{"formula": "FeScC2", "sg": "P4/nmm, no. 129", "case": "(1 0 0)-oriented surface, film thickness 8.3 Å", "xc": "PBEsol+DMFT", "calculated band gap E_g [eV]": 0.00}
{"formula": "Ru5Co", "sg": "P-3m1", "xc": "HSE06", "density of electronic states g(E) within roughly 0.4 eV on either side of the Fermi level [states/eV per atom]": 0.645, "spin polarisation in the vicinity of the Fermi level [%]": 0.31, "maximum site-projected spin moment [Bohr magnetons]": 2.296}
{"formula": "Sr2LaMn2O7", "sg": "I4mm", "xc": "optPBE-vdW", "density of electronic states g(E) within roughly 0.4 eV on either side of the Fermi level [states/eV per atom]": 0.145, "spin polarisation in the vicinity of the Fermi level [%]": 36.19, "maximum site-projected spin moment [Bohr magnetons]": 3.129, "expt.": "Sr2LaMn2O7 (bilayer Ruddlesden-Popper, tetragonal, type-A AFM, I4/mmm): ordered moment = 2.63 μB (for Mn, 20 K, single crystal neutron diffraction)"}
{"formula": "AlCoMn2", "sg": "F-43m, no. 216", "case": "Sn on the Co site, 1 of 8 replaced", "xc": "HSE06", "remark": "doubtful: the run may have ended in a false, metastable or unconverged electronic or spin state", "net magnetic moment of the simulation cell (spin only) [Bohr magnetons]": 69, "maximum site-projected spin moment [Bohr magnetons]": 3.958}
{"formula": "Zr3Hf2S7Se3", "sg": "Cm, no. 8", "xc": "r2SCAN+D3(BJ)", "hole eff. mass (directional harmonic avg.) [m0]": 0.339}
{"formula": "4Hb-tantalum disulfide", "xc": "rVV10+SOC", "density of electronic states g(E) within roughly 0.4 eV on either side of the Fermi level [states/eV per atom]": 0.535}
{"formula": "VNbS5", "sg": "P2_1/m, no. 11", "case": "Ta on the vanadium site, 1 of 4 replaced", "xc": "rVV10", "remark": "doubtful: the cell isn't fully relaxed", "energy of substitution [eV]": -0.62}
{"formula": "ZnRhFeTa", "sg": "F-43m, no. 216", "case": "(1 1 0)-oriented surface, film thickness 4.2 Å", "xc": "r2SCAN", "workfunction [eV]": 4.54}
{"formula": "coloradoite (mercury telluride)", "case": "Ge on the Te site, 1 of 27 replaced", "xc": "LDA", "remark": "doubtful", "net magnetic moment of the simulation cell (spin only) [Bohr magnetons]": 0.010}
{"formula": "Ag3CrS4", "sg": "I-42m, no. 121", "xc": "PBEsol", "density of electronic states g(E) within roughly 0.4 eV on either side of the Fermi level [states/eV per atom]": 0.345, "spin polarisation in the vicinity of the Fermi level [%]": 67.55, "maximum site-projected spin moment [Bohr magnetons]": 1.074}
{"formula": "ZrCu2Na2S4", "sg": "C2/m, no. 12", "case": "(0 1 0)-oriented surface, film thickness 3.7 Å", "xc": "MACE-MPA-0 (machine-learned potential)", "surface energy σ [J/m2]": 0.32}
{"formula": "Ta4Nb5", "sg": "P-3m1", "case": "(10-10) surface, 4.0 Å film", "xc": "PBEsol", "density of electronic states g(E) within roughly 0.2 eV on either side of the Fermi level [states/eV per atom]": 1.682}
{"formula": "SnPb2S2Se", "sg": "P1, no. 1", "case": "neutral Sn antisite on the Se site (next to 3 Pb and 3 Sn), 36-atom supercell, elemental reference states", "xc": "PET-MAD-S 1.6 (machine-learned potential)", "E_f [eV]": 2.19}
{"formula": "Ga2PdSc3", "sg": "P4/mmm, no. 123", "xc": "MS0", "calculated band gap E_g [eV]": 0.00}
{"formula": "InPt2Ca2", "sg": "C2/c, no. 15", "case": "(1 0 0)-oriented surface, film thickness 14.5 Å", "xc": "HSE06", "calculated band gap E_g [eV]": 0.00}
{"formula": "Ga2CuAsTe2", "sg": "I-4m2, no. 119", "case": "(1 0 0)-oriented surface, film thickness 8.3 Å", "xc": "r2SCAN", "average nearest-neighbor distance ⟨d_NN⟩ [Å]": 2.495, "film thickness measured between the outermost atomic centers [Å]": 6.916, "separation of the closest pair of atoms [Å]": 2.375}